Ga₂In₃PAs₄ in Cm, neutral In vacancy (V_In) (next to 3 As and 1 P), 30-atom supercell, referenced to the pure elements | LDA (remark: doubtful: it includes the strain energy of another functional's geometry) | defect formation energy 3.82 eV
bismuth telluroiodide in P3m1, freestanding sheet, 3 monolayers | LDA | cleavage energy 0.22 J/m2
ilmenite-type lithium tantalate, (0001) facet, thickness t = 19.3 Å | HSE06@PBE | ionization energy 7.95 eV
AlCu₂Ni in P3m1, (112̄0) facet, thickness t = 6.7 Å | MACE-MPA-0 (machine-learned potential) | surface energy 1.44 J/m2
ZrBaGe₂ in Pmn2₁, (100) facet, thickness t = 7.8 Å | GGA-PBEsol | density of states within about 0.2 eV of the Fermi level 0.484 states/eV per atom
InSbSe₃, substitutional P on the Se site (P_Se) (next to 3 Sb) in a sheet, P doping level: 8.33% | HSE | net spin moment of the cell 1 μB | largest spin moment on one atom 0.095 μB
TiSiN2O in Cc, (010) surface, 8.7 Å film | HSE | electron affinity 2.98 eV
NbTaC₂ in R3̄m, (112̄0) facet, thickness t = 9.4 Å | MACE-MPA-0 (machine-learned potential) | surface energy 2.58 J/m2
CsKAgSbCl6 in F-43m | PBEsol+D3 | volume 28.3 Å³/atom
CrVCl₆ in R3, freestanding sheet, 2 monolayers | rev-vdW-DF2 | work function 6.05 eV
K in Im-3m | r²SCAN | density of states within about 0.2 eV of the Fermi level 0.671 states/eV per atom | mean Fermi velocity 9.069 10⁵ m/s
2H-silicon carbide, (101̄0) facet, 5.3 Å slab, dangling bonds saturated with H | RPBE | electron affinity 1.55 eV
AlRhTh in P6̄2m | r2SCAN+SOC | density of states within about 0.4 eV of the Fermi level 0.604 states/eV per atom
rock-salt cadmium oxide | BLYP (remark: doubtful: it includes the strain energy of another functional's geometry) | energy of formation -0.98 eV/atom; vs measured: formation enthalpy = -60.86 kcal/mol (cubic, 298 K)
Al₂In₂Se₃S₃ in C2 | r²SCAN (remark: doubtful: it includes the strain energy of another functional's geometry) | energy of mixing from InAlS3 and InAlSe3 in the R32 structure 8.216 meV/atom
Sc2InN3 in Immm, (001) surface, 9.6 Å film | GGA-PBEsol | theoretical smallest direct gap 0.690 eV
cinnabar-type cadmium telluride | GGA-PBE | lattice constant a 4.614 Å | lattice constant c 10.51 Å
Ge2CO2 in I-4m2, sheet, 4 layers | PBE+D3(BJ) (remark: doubtful) | hole mass (harmonic mean over directions) 0.525 m_e
monoclinic Ga2S3 in Cc | PBE+D3(BJ) | energy of formation -0.83 eV/atom; vs measured: formation enthalpy = -516 kJ/mol (298 K, thermochemical tables)
ScTlS2 in P63/mmc, (11-20) surface, 5.6 Å film | r²SCAN | surface energy 0.69 J/m2
CdMnCl4 in C2/m | rev-vdW-DF2 (remark: doubtful) | mean electron mass 2.08 m_e
TiHfS₄ in Cmmm | PET-MAD-S 1.6 (machine-learned potential) | volume 21.0 Å³/atom
Al₆TaTi in Cmmm, neutral antisite Ti on the Al sublattice (Ti_Al) (site 3 of 3), biaxial ε_∥ = +1.5% on (001) ≡ {110}_tet, 32 atoms/cell | LDA | mean outward shift of the defect site's first shell of neighbours 0.004 Å | largest shift of a host atom 0.052 Å
PdTiSi₂ in Pmc2₁, (010) facet, thickness t = 14.3 Å | WC (remark: doubtful: it includes the strain energy of another functional's geometry) | surface energy 1.64 J/m2
L11 CuNi in R3̄m, (101̄0) facet, thickness t = 4.9 Å | LDA | density of states within about 0.2 eV of the Fermi level 1.292 states/eV per atom
TiHf₂SiO₈ in Pm | PBE+U (remark: doubtful: it includes the strain energy of another functional's geometry) | energy of mixing from HfTiO4 and HfSiO4 in the P21/m structure 53.07 meV/atom
Pt₃Te₂SSe₃, freestanding sheet | GGA-PBEsol (remark: doubtful: the cell and its end members may not have kept one structure) | energy of mixing from PtSSe and PtTeSe as such sheets -6.591 meV/atom
Sc4PdPtCd2Zn4 in Cm | GGA-PBEsol (remark: doubtful: the average over energy may be far from the value at the Fermi level itself, and can even change the other way) | density of states within about 0.4 eV of the Fermi level 0.775 states/eV per atom
rutile GeO2 in P42/mnm, (001) surface, 4.3 Å film | PBE0@PBE | theoretical band gap 3.00 eV; vs measured: bulk GeO2 (rutile, P42/mnm): band gap = 4.6 eV
rock-salt lead telluride, (001) facet, thickness t = 16.1 Å | GGA-PBEsol | surface energy 0.25 J/m2
B2 LuAu in Pm-3m | WC | density of states within about 0.4 eV of the Fermi level 0.521 states/eV per atom
PtBaGe in P2₁3, (001) facet, thickness t = 13.7 Å | SCAN | work function 3.00 eV